DFT results

crystal, space group, experiment, functional, result
Y3Ni4Sn2, "C2/m, No. 12", -, DFT (r2SCAN), imaginary dielectric function ε_2 (interband only) at 0.5 eV 89; imaginary dielectric function ε_2 (interband only) at 0.75 eV 46; imaginary dielectric function ε_2 (interband only) at 1 eV 28; imaginary dielectric function ε_2 (interband only) at 1.25 eV 22; imaginary dielectric function ε_2 (interband only) at 1.5 eV 20; imaginary dielectric function ε_2 (interband only) at 2 eV 16
Sr3PdPt8, R-3m, -, DFT (r2SCAN), D(E_F) 0.60 per eV per atom
Ca4BiSbS, I4mm, -, r²SCAN+SOC, energy separation of the spin-split valence bands 20 meV; linear spin-splitting coefficient for holes 0.45 eV Å; spin-splitting energy ΔE (CB) 0.00 meV
hydrogen sulfide, "I41/acd, No. 142", -, r²SCAN+rVV10, mean Bader charge on hydrogen atoms 0.01 e; mean Bader charge on sulfur atoms -0.01 e
Y4AlSeS2, "P2/m, No. 10", -, DFT (r2SCAN), formation energy per atom -1.71 eV atom⁻¹
MgPd5Au6, "Cmmm, No. 65", -, DFT (r2SCAN), Pd–Au nearest-neighbor distance 2.81 Å; Mg–Au nearest-neighbor distance 2.83 Å
lithium ditungstate, "P-1, No. 2", "optical gap 4.03 eV (powder, absorption onset in UV-Vis diffuse reflectance)", GW (G0W0@r²SCAN), theoretical bandgap 5.98 eV
Dy3NiGaSe7, P63, -, DFT (r2SCAN), E(VB) − E(VB−1) in the spin channel of the valence-band maximum 0.00 eV